formula; symmetry; system; functional; remark; result; measured
Sc4AuIn3; P4/mmm; 197Au Mössbauer spectrum; r2SCAN; -; "quadrupole splitting (Au) 0.80 mm/s; field gradient Vzz (Au) 7.56 ×10²¹ V/m²; field gradient's asymmetry (Au) 0.00"; -
monoclinic Ag2CdS3SeSi; Cm; -; r2SCAN; -; "rms displacement at 298 K (S, a) 0.135 Å; rms displacement at 298 K (S, b) 0.123 Å; rms displacement at 298 K (S, c) 0.125 Å"; -
a-O-Zr (33.3 at.% Zr, balance O); -; substitutional Cr impurity at the Zr site, mean over sites; HSE06; "this method missed its lab check; a learned potential made the glass"; "vertical level above valence band (charge 0 to +1) 0.07 eV; vertical level below conduction band (charge 0 to +1) 5.11 eV; vertical level above valence band (charge 0 to -1) 3.29 eV; vertical level below conduction band (charge 0 to -1) 1.91 eV"; -
tetragonal BIrNSr; P4/nmm; -; r2SCAN; -; daylight through a 10 nm film 37 %; -
tetragonal YOF; P4/nmm; V on Y's site, in the growth that favours it most; r2SCAN with HSE06 band edges; -; "formation energy with Fermi level at valence band top (charge +2) -2.78 eV; formation energy with Fermi level at valence band top (charge +1) -1.41 eV; formation energy with Fermi level at valence band top (charge 0) 1.49 eV; formation energy with Fermi level at valence band top (charge -1) 5.68 eV; formation energy with Fermi level at valence band top (charge -2) 11.30 eV; formation energy with Fermi level at valence band top (charge -3) 17.51 eV"; -
Y2Ir2Al; Immm; -; r2SCAN; -; "field gradient Vzz (Ir) -39.0 ×10²¹ V/m²; field gradient's asymmetry (Ir) 0.65; quadrupole coupling size (Ir) 770 MHz; highest NQR line (Ir) 412 MHz"; -
triclinic NiGa2Te4 (nickel gallium telluride); P1; -; r2SCAN+rVV10; -; "rms displacement at 298 K (Ni, a) 0.118 Å; rms displacement at 298 K (Ni, b) 0.122 Å; rms displacement at 298 K (Ni, c) 0.114 Å; rms displacement at 298 K (Ga, a) 0.120 Å; rms displacement at 298 K (Ga, b) 0.118 Å; rms displacement at 298 K (Ga, c) 0.115 Å"; -
La2IrAu3Al4; P-4m2; -; r2SCAN; -; "field gradient Vzz (Ir) -8.68 ×10²¹ V/m²; field gradient's asymmetry (Ir) 0.00"; -
ferroelectric orthorhombic HfO2 (100) with a tetragonal TaAs (001) overlayer; -; -; r2SCAN+rVV10; -; "shortest distance across 2.20 Å; interface dipole -0.05 eV"; -
triclinic KRuBr5 (potassium ruthenium bromide); P-1; -; r2SCAN+rVV10 shifted to the HSE06 gap; -; "calculated onset above band gap 0.00 eV; onset of direct absorption at 10 per μm 1.70 eV; direct absorption at 589 nm 23 per μm; efficiency of an ideal solar cell 0.5 μm thick by direct absorption 32.0 %"; -
CaIr3Ga2; P6/mmm; 193Ir Mössbauer spectrum; r2SCAN; -; "quadrupole splitting (Ir) -2.56 mm/s; field gradient Vzz (Ir) -16.3 ×10²¹ V/m²; field gradient's asymmetry (Ir) 0.33"; -
cubic AlP (110) with an orthorhombic Mo2C (010) overlayer; -; -; r2SCAN+rVV10; -; "shortest distance across 1.94 Å; interface dipole -0.63 eV"; -
tetragonal Ta-V-Ir compound TaVIr2; P4/mmm; -; r2SCAN+SOC; -; orbital moments (spins along c, V) -0.010 μB; -
monoclinic Cs4Rb2AuO (cesium rubidium gold oxide); Cm; -; r2SCAN; -; "states at Fermi level 0.39 per eV per atom; unenhanced Sommerfeld coefficient 7.36 mJ/(mol K²)"; -
tetragonal Li2HgCl4 (lithium mercury chloride); P-42m; -; r2SCAN+rVV10; -; "field gradient Vzz (Hg) -2.58 ×10²¹ V/m²; field gradient's asymmetry (Hg) 0.00"; -
α-GeTe; -; interstitial O atom; DD-RSH-CAM; further charges may be stable; "transition level above valence band (0/-2) 0.01 eV; transition level below conduction band (0/-2) 0.56 eV"; -
orthorhombic Ni-Ir compound NiIr2; Cmcm; -; r2SCAN+SOC; -; "orbital moments (spins along b, Ni) -0.007 μB; orbital moments (spins along b, Ir) 0.023 μB; orbital moments (spins along a, Ni) 0.005 μB; orbital moments (spins along a, Ir) 0.016 μB"; -
amorphous Ge36As27P7Te30; -; -; r2SCAN with HSE06's shift; "a learned potential made the glass; this method failed a lab check: Tauc gap, between like materials"; calculated Tauc gap 0.451 eV; -
Mg2Ga2Se4S; P-3m1; -; r2SCAN+rVV10 and r2SCAN; -; hole polaron mass 2.8 m_e; -
hexagonal Sr-Ca-Au compound Sr2CaAu6; P6/mmm; Mössbauer hyperfine parameters of 197Au; r2SCAN; -; "quadrupole splitting (Au) 2.76 mm/s; field gradient Vzz (Au) 26.0 ×10²¹ V/m²; field gradient's asymmetry (Au) 0.14"; -
CaPt2Zn4; P42/mnm; -; r2SCAN; -; "field gradient Vzz (Pt) 29.1 ×10²¹ V/m²; field gradient's asymmetry (Pt) 0.27"; -
monoclinic YVO3 (yttrium vanadium oxide); P21/c; -; HSE06; -; calculated band gap 2.8 eV; YVO3 (perovskite, Pnma): band gap = 1.7 eV (single crystal, RIXS at O K edge)
rhombohedral Ba-Sr-Ir-Cu compound BaSrIrCu; R3m; Mössbauer hyperfine parameters of 193Ir; r2SCAN+rVV10; -; "quadrupole splitting (Ir) 2.59 mm/s; field gradient Vzz (Ir) 16.8 ×10²¹ V/m²; field gradient's asymmetry (Ir) 0.00"; -
monoclinic Fe-Ni-Pt compound FeNi4Pt; C2/m; -; r2SCAN; -; "field gradient Vzz (Pt) -3.56 ×10²¹ V/m²; field gradient's asymmetry (Pt) 0.93"; -
Sr2LaZn; P4mm; -; r2SCAN; -; "field gradient Vzz (La) 4.41 ×10²¹ V/m²; quadrupole coupling size (La) 22.0 MHz; highest NQR line (La) 4.71 MHz; field gradient Vzz (Zn) 0.66 ×10²¹ V/m²; quadrupole coupling size (Zn) 1.95 MHz; highest NQR line (Zn) 0.585 MHz"; -
hexagonal CrNiAs (chromium nickel arsenide); P-62m; -; r2SCAN+SOC; -; "orbital moments (spins along c, Cr) -0.005 μB; orbital moments (spins along a, Cr) -0.010 μB; orbital moments (spins along a, Ni) 0.012 μB"; -
Co13Ir2; P-1; -; r2SCAN; -; "field gradient Vzz (Ir) -2.87 ×10²¹ V/m²; field gradient's asymmetry (Ir) 0.32; quadrupole coupling size (Ir) 56.7 MHz; highest NQR line (Ir) 28.8 MHz"; -
monoclinic B2O5Th; C2/c; p-type carriers; r2SCAN+SOC; -; highest power factor over relaxation time (900 K) 59 ×10¹⁰ W/(m K² s); -
triclinic C17H14N2O4; P-1; -; r2SCAN+rVV10 shifted to the HSE06 gap; -; Abbe number 11; -
orthorhombic BaSi2; Pnma; holes; r2SCAN+SOC; The undoped crystal's own electrons and holes change the coefficient by 10 μV/K or more up to 10¹⁸ per cm³ at 900 K, and the second set's often at heavier doping and lower temperature too. Those values hang on the gap, and on giving electrons and holes the same relaxation time. r2SCAN usually makes a gap too narrow. HSE06 gives these bands a gap of 1.28 eV; highest power factor over relaxation time (with a coefficient of at least 100 microvolt per K, 300 K) 5.9 ×10¹⁰ W/(m K² s); -
tetragonal Sc-Fe-Pt compound ScFe2Pt9; P4/mmm; -; r2SCAN+SOC; -; "orbital moments (spins along c, Fe) 0.059 μB; orbital moments (spins along a, Fe) 0.049 μB"; -
cubic GeO6Se2; Pa-3; O interstitial; r2SCAN with HSE06 band edges; -; unpaired electrons (charge +2) 2; -